Compound & Symmetry & System & Theory & Remark & Result & observed \\
\hline
tetragonal Fe$_5$Co$_2$Pt$_2$Ni & P4mm & - & SevenNet-l3i5 (machine-learned potential) & - & energy of formation -0.15 eV per atom & - \\
Ag3POSe3 & Cm & - & PBEsol & - & density of states within about 0.2 eV of the Fermi level 0.015 states/eV per atom & - \\
rhombohedral Pd$_3$Cu$_2$In$_2$ & R$\bar{3}$m & - & HSEsol & - & volume 15.4 Å³ per atom & - \\
PtCuAl & Imma & - & EAM (force field) & doubtful: it relaxed to a cell whose proportions differ from the given one's by over 8% & volume 13.6 Å³ per atom & - \\
trigonal Pd2AuTe6 & P-31c & - & PBEsol & - & volume 24.3 Å³ per atom & - \\
MnS & P42/mnm & at 5 GPa & mTASK & - & largest spin moment on one atom 4.222 μB & MnS (Fm-3m) at ambient pressure: ordered moment 4.54 μB (powder, for Mn, 4.2 K, neutron diffraction) \\
Cr3MnSe8 & R-3m & -3% biaxial strain in the (0001) plane & vdW-DF2 & - & density of states within about 0.4 eV of the Fermi level 0.529 states/eV per atom; spin polarisation near the Fermi level 65.23 %; largest spin moment on one atom 2.884 μB & - \\
monoclinic Mn$_3$IrRhSe$_8$ & Cm & at a pressure of 2 GPa & r2SCAN & not the ground state & density of states within about 0.4 eV of the Fermi level 0.338 states/eV per atom; spin polarisation near the Fermi level 56.52 %; largest spin moment on one atom 4.103 μB & - \\